GaB4As5 in Cm | DFT-r2SCAN | density ρ 5.307 g/cm3 | average nearest-neighbour interatomic distance 2.108 Å | unit cell dimension a 11.61 Å | b 3.491 Å | lattice parameter c 8.610 Å | β (conventional cell) 119.1 deg
monoclinic ZnHgWO4 in Cc | DFT-r2SCAN | density ρ 8.196 g/cm3 | average nearest-neighbour interatomic distance 1.933 Å | unit cell dimension a 8.402 Å | b 11.22 Å | lattice parameter c 4.861 Å | β (conventional cell) 114.7 deg
rhombohedral In6AlSb7 in R3m | DFT-r2SCAN | density ρ 5.414 g/cm3 | average nearest-neighbour interatomic distance 2.799 Å | unit cell dimension a 4.599 Å | lattice parameter c 78.78 Å | average nearest-neighbor distance at the 4-coordinate Sb site 2.816 Å
LiAlSe2 in I-42d | DFT-r2SCAN | density ρ 3.435 g/cm3 | average nearest-neighbour interatomic distance 2.436 Å | unit cell dimension a 5.870 Å | lattice parameter c 10.77 Å | average nearest-neighbor distance at the 4-coordinate Al site 2.395 Å
rhombohedral CdTl4Sb4Te in R3m | DFT-r2SCAN | density ρ 6.895 g/cm3 | average nearest-neighbour interatomic distance 2.872 Å | unit cell dimension a 4.731 Å | lattice parameter c 57.58 Å | average nearest-neighbor distance at the 4-coordinate Te site 2.907 Å
cubic ScZrRhCu in F-43m, under biaxial strain of +1.5% in the (001) plane | DFT-r2SCAN | density ρ 7.223 g/cm3 | average nearest-neighbour interatomic distance 2.828 Å | shortest bond length from Cu to its first coordination sphere 2.828 Å | longest Cu–neighbour distance in the first coordination sphere 2.828 Å | ε_zz (z normal to the (001) plane) -1.782 %
cubic CaAgBi in F-43m | DFT-r2SCAN | density ρ 7.110 g/cm3 | average nearest-neighbour interatomic distance 3.003 Å | unit cell dimension a 6.934 Å | average nearest-neighbor distance at the 4-coordinate Bi site 3.003 Å
hexagonal NaNbO2 in P6_3/mmc | DFT-PBEsol | density ρ 5.674 g/cm3 | average nearest-neighbour interatomic distance 2.184 Å | unit cell dimension a 2.946 Å | lattice parameter c 11.51 Å | mean nearest-neighbour (NN) distance of sodium for a coordination number of 6 2.325 Å [measured: a = 2.955, c = 11.647 Å (diffraction)]
monoclinic Ca4Sn2SeS7 in Pm | DFT-HSE06 | density ρ 3.581 g/cm3 | average nearest-neighbour interatomic distance 2.630 Å | unit cell dimension a 7.137 Å | b 3.962 Å | lattice parameter c 11.50 Å | β (conventional cell) 90.04 deg
tetragonal BeZn2CdTe4 in P-42m | DFT-r2SCAN | density ρ 5.544 g/cm3 | average nearest-neighbour interatomic distance 2.574 Å | unit cell dimension a 6.136 Å | lattice parameter c 6.067 Å | average nearest-neighbor distance at the 4-coordinate Te site 2.651 Å
EuSc2O4I in P4/mmm | DFT-PBEsol | density ρ 5.623 g/cm3 | average nearest-neighbour interatomic distance 2.263 Å | unit cell dimension a 3.788 Å | lattice parameter c 8.907 Å | average nearest-neighbor distance at the 4-coordinate Sc site 2.035 Å
triclinic Al2TeSeAt2 in P-1 | r2SCAN+D3(BJ) | density ρ 5.209 g/cm3 | average nearest-neighbour interatomic distance 2.533 Å | unit cell dimension a 8.095 Å | b 8.102 Å | lattice parameter c 8.463 Å | mean nearest-neighbour (NN) distance of selenium for a coordination number of 3 2.460 Å
cubic NiSiGe in F-43m | DFT-r2SCAN | density ρ 6.226 g/cm3 | average nearest-neighbour interatomic distance 2.399 Å | unit cell dimension a 5.540 Å | average nearest-neighbor distance at the 4-coordinate Si site 2.399 Å
tetragonal ordered Mg0.5Zn0.5S in I-42d | DFT-r2SCAN | density ρ 3.026 g/cm3 | average nearest-neighbour interatomic distance 2.370 Å | unit cell dimension a 5.538 Å | lattice parameter c 11.01 Å | mean nearest-neighbour (NN) distance of magnesium for a coordination number of 4 2.443 Å
orthorhombic CaB2Se4 in Cccm | DFT-r2SCAN | density ρ 4.246 g/cm3 | average nearest-neighbour interatomic distance 2.213 Å | unit cell dimension a 5.515 Å | b 10.33 Å | lattice parameter c 10.36 Å | average nearest-neighbor distance at the 2-coordinate Se site 2.073 Å
HfTi2SiO8 in Imm2 | DFT-HSE06 | density ρ 5.863 g/cm3 | average nearest-neighbour interatomic distance 1.859 Å | unit cell dimension a 6.394 Å | b 6.443 Å | lattice parameter c 5.917 Å | average nearest-neighbor distance at the 6-coordinate Si site 1.817 Å
BaSnF6 in Cmme | DFT-HSE06 | density ρ 5.164 g/cm3 | average nearest-neighbour interatomic distance 2.123 Å | unit cell dimension a 7.682 Å | b 11.25 Å | lattice parameter c 5.509 Å | average nearest-neighbor distance at the 8-coordinate Sn site 2.111 Å
ScHfIrPd in F-43m | DFT-r2SCAN | density ρ 12.42 g/cm3 | average nearest-neighbour interatomic distance 2.830 Å | unit cell dimension a 6.537 Å | average nearest-neighbor distance at the 8-coordinate Pd site 2.830 Å
tetragonal Sr2PBr in I4_1/amd | DFT-HSE06 | density ρ 3.751 g/cm3 | average nearest-neighbour interatomic distance 3.003 Å | unit cell dimension a 6.210 Å | lattice parameter c 13.14 Å | mean nearest-neighbour (NN) distance of phosphorus for a coordination number of 6 3.069 Å
MgHgZn3Te5 in R3m | DFT-HSE06 | density ρ 5.636 g/cm3 | average nearest-neighbour interatomic distance 2.693 Å | unit cell dimension a 4.443 Å | lattice parameter c 54.75 Å | average nearest-neighbor distance at the 4-coordinate Te site 2.728 Å
rhombohedral Ga3Al5As4Bi4 in R3m | DFT-r2SCAN | density ρ 5.621 g/cm3 | average nearest-neighbour interatomic distance 2.556 Å | unit cell dimension a 4.255 Å | lattice parameter c 83.65 Å | average nearest-neighbor distance at the 4-coordinate Bi site 2.689 Å
MnCu4In in F-43m, +3% uniaxial strain along [110] | DFT-r2SCAN | density ρ 8.422 g/cm3 | average nearest-neighbour interatomic distance 2.563 Å | shortest bond length from In to its first coordination sphere 2.833 Å | longest In–neighbour distance in the first coordination sphere 3.029 Å | average transverse strain -0.884 %
monoclinic Sc6As2PS3 in C2/m | DFT-r2SCAN | density ρ 4.010 g/cm3 | average nearest-neighbour interatomic distance 2.630 Å | unit cell dimension a 6.522 Å | b 11.30 Å | lattice parameter c 6.518 Å | β (conventional cell) 109.5 deg
monoclinic ScTaO4 in P2_1/c | DFT-r2SCAN | density ρ 6.714 g/cm3 | average nearest-neighbour interatomic distance 1.994 Å | unit cell dimension a 5.719 Å | b 4.784 Å | lattice parameter c 5.688 Å | β (conventional cell) 112.9 deg
rhombohedral GaSiS in R-3m | rev-vdW-DF2 | density ρ 3.318 g/cm3 | average nearest-neighbour interatomic distance 2.359 Å | unit cell dimension a 3.729 Å | lattice parameter c 32.38 Å | average nearest-neighbor distance at the 4-coordinate Si site 2.334 Å
tetragonal W5Fe in P4/mmm | DFT-r2SCAN | density ρ 17.69 g/cm3 | average nearest-neighbour interatomic distance 2.694 Å | unit cell dimension a 3.153 Å | lattice parameter c 9.204 Å | mean radius of the first coordination shell around the tungsten site 2.868 Å
trigonal MgZn2Se2Te in P3m1 | DFT-HSE06 | density ρ 4.640 g/cm3 | average nearest-neighbour interatomic distance 2.534 Å | unit cell dimension a 4.184 Å | lattice parameter c 10.40 Å | average nearest-neighbor distance at the 4-coordinate Mg site 2.666 Å
tetragonal Ca2TeO in P4/mmm | DFT-r2SCAN | density ρ 3.750 g/cm3 | average nearest-neighbour interatomic distance 2.915 Å | mean nearest-neighbour (NN) distance of oxygen for a coordination number of 6 2.915 Å | mean nearest-neighbour (NN) distance of tellurium for a coordination number of 6 2.915 Å
rhombohedral ordered PbS0.75Te0.25 in R3m | DFT-r2SCAN | density ρ 6.474 g/cm3 | average nearest-neighbour interatomic distance 2.783 Å | unit cell dimension a 5.078 Å | lattice parameter c 36.27 Å | average nearest-neighbor distance at the 4-coordinate Pb site 2.929 Å
tetragonal Nb2NiRh3Al6 in I4mm | DFT-r2SCAN | density ρ 6.998 g/cm3 | average nearest-neighbour interatomic distance 2.593 Å | unit cell dimension a 4.145 Å | lattice parameter c 19.76 Å | mean nearest-neighbour (NN) distance of nickel for a coordination number of 8 2.536 Å | mean nearest-neighbour (NN) distance of rhodium for a coordination number of 8 2.555 Å
tetragonal YScV2O8 in I-4 | DFT-r2SCAN | density ρ 4.513 g/cm3 | average nearest-neighbour interatomic distance 1.821 Å | unit cell dimension a 4.951 Å | lattice parameter c 10.92 Å | mean nearest-neighbour (NN) distance of scandium for a coordination number of 8 2.263 Å | mean nearest-neighbour (NN) distance of yttrium for a coordination number of 8 2.340 Å
WMoAl2 in Pmmm | DFT-r2SCAN | density ρ 9.092 g/cm3 | average nearest-neighbour interatomic distance 2.703 Å | unit cell dimension a 2.705 Å | b 4.165 Å | lattice parameter c 5.411 Å | average nearest-neighbor distance at the 12-coordinate Al site 2.787 Å